CHf<sub>2</sub>N (R-3m) / DFT-PBEsol / mean atomic volume 11.8 Å³/atom
YNbO<sub>4</sub> (yttrium niobate) (P2/c) / DFT-PBEsol / mean atomic volume 12.0 Å³/atom; vs lab value: YNbO4 (C2/c): volume 12.22 Å³/atom (diffraction)